Simulation summary

With PBE, we obtain for rock-salt LiCl in No. 225 (under 5 GPa pressure) (remark: without LO-TO splitting) a highest phonon wavenumber at q = 0 (without LO–TO splitting) of 252 cm^-1. In the lab, LiCl (Fm-3m) shows a highest zone-centre phonon of 201 cm⁻¹ (film, far-infrared transmission). Calculations on WAlN2 in P3m1 with PBEsol yield an average volume per atom of 11.0 A^3/atom.